First-principles data

NaB₁₅ [Imma, orthorhombic] by revTPSS -> atomic volume 7.8 Å^3/atom [experiment: volume 7.92 Å³/atom (diffraction)]
wolframite-type MnMoO4 [P2/c] by r2SCAN0 -> atomic volume 11.3 Å^3/atom [experiment: MnMoO4 (C2/m): volume 14.23 Å³/atom (diffraction)]
Cs2Hg3I8 [Cm] by SCAN -> atomic volume 46.8 Å^3/atom [experiment: volume 45.23 Å³/atom (294 K, diffraction)]
europium diselenide [I4/mcm, tetragonal] by optB86b-vdW -> atomic volume 25.3 Å^3/atom